r2SCAN+rVV10 gives calcium zinc indium sulfide (Ca4ZnInS4) (I4/mmm) a volume per atom of 24.5 Å3/atom. HSE06 gives barium gold iodide (BaAuI3) (P4/nmm) a volume per atom of 47.6 Å3/atom. r2SCAN+rVV10 gives CrAsO3 (P-31c) a volume per atom of 12.9 Å3/atom. When BaAl4S7 (Pmn21) is measured, the volume is 22.61 Å³/atom (293 K, diffraction). r2SCANh gives barium aluminum sulfide (BaAl4S7) (Pmn21) a volume per atom of 22.9 Å3/atom.